In the lab, TiO2 (P42/mnm) shows an ionisation energy of 8.2 eV ((110) face). When a rutile TiO2(100) slab (P42/mnm, #136) (t_film = 13.9 Å) is calculated with PBE, the E_vac − E_VBM is 7.6 eV.
When a MgCd3S2Se2(010) slab (Cm, #8) (t_film = 6.3 Å) is calculated with HSE06@PBE, the E_vac − E_VBM is 6.4 eV.
We ran PBE on the (11-20) surface of LiZnSb (P63mc) (8.7 Å film) and found that its E_vac − E_VBM is 3.9 eV.
In experiments on SiC (cubic, F-43m), the ionisation energy is 7 eV (photoemission threshold). When a SiC(100) slab (C2/m, #12) (t_film = 19.9 Å) is calculated with r2SCAN+D3(BJ), the E_vac − E_VBM is 4.2 eV.
When a two-dimensional crystal of Ge2SeTe (P21/m, #11) (layer count 1) is calculated with HSE06@PBE, the E_vac − E_VBM is 4.4 eV.
When a GeSiN2O(100) slab (P21, #4) (t_film = 14.5 Å) is calculated with PBE0@PBE, the E_vac − E_VBM is 8.1 eV.
We ran PBEsol on a two-dimensional crystal of Ge4Se3S and found that its E_vac − E_VBM is 4.6 eV.
We ran PBEsol on a NaCdSb(010) slab (Pnma, #62) (t_film = 7.1 Å) and found that its E_vac − E_VBM is 4.1 eV.
When a SnGe2SeTe2(11-20) slab (P3m1, #156) (t_film = 6.3 Å) is calculated with PBE0@PBE, the E_vac − E_VBM is 5.1 eV.
We ran PBE on a FeAlF5(100) slab (Immm, #71) (t_film = 3.6 Å) and found that its E_vac − E_VBM is 5.3 eV.
Measurements on MoO3 (Pnma) find an ionisation energy of 9.5 eV. We ran LDA on a two-dimensional crystal of MoO3-II (2L) and found that its E_vac − E_VBM is 8.7 eV.
When a GaAl4Sb5(100) slab (Imm2, #44) (t_film = 8.7 Å) is calculated with PBEsol, the E_vac − E_VBM is 4.8 eV.
We ran LDA on a SiGe5(100) slab (I-4m2, #119) (slab thickness 8.0 Å, H-passivated) and found that its E_vac − E_VBM is 4.1 eV.
When a BiSbSTe2(010) slab (C2/m, #12) (t_film = 8.4 Å) is calculated with LDA, the E_vac − E_VBM is 5.1 eV.
We ran PBE on the (11-20) surface of hexagonal diamond Si (P63/mmc) (7.6 Å film, hydrogen-capped) and found that its E_vac − E_VBM is 4.9 eV.
When a slab model of the (111) surface of Rb2S (t ≈ 9 Å, outermost Rb atoms replaced with K) is calculated with PBE, the E_vac − E_VBM is 3.3 eV.
Experiment gives the (10-10) surface of ZnO (P63mc) an ionisation energy of 7.82 eV ((10-10) face). When a wurtzite ZnO(10-10) slab (P63mc, #186) (t_film = 14.2 Å) is calculated with LDA, the E_vac − E_VBM is 6.2 eV.
When a CsRbClI(11-20) slab (R3m, #160) (t_film = 5.1 Å) is calculated with vdW-DF-cx, the E_vac − E_VBM is 5.1 eV.
When a Ga2AlAs2Sb(11-20) slab (P3m1, #156) (t_film = 4.2 Å) is calculated with PBE, the E_vac − E_VBM is 5.2 eV.
When a two-dimensional crystal of 3R-MoSe2 (R3m, #160) (layer count 1) is calculated with WC, the E_vac − E_VBM is 5.3 eV.
When a Cs2SnCl6(111) slab (Fm-3m, #225) (t_film = 17.3 Å) is calculated with LDA, the E_vac − E_VBM is 6.9 eV.
When a Ga4AlP5(100) slab (I-4, #82) (t_film = 17.4 Å) is calculated with PBE, the E_vac − E_VBM is 4.6 eV.
We ran HSE06@PBE on the (010) surface of RbBSe3 (P21/c) (12.3 Å film) and found that its E_vac − E_VBM is 4.4 eV.
When a (0001) film of Ba3GaN3 (about 8 Å thick (on the ordered crystal's own axes), with In for the outermost Ga) is calculated with r2SCAN, the E_vac − E_VBM is 3.1 eV.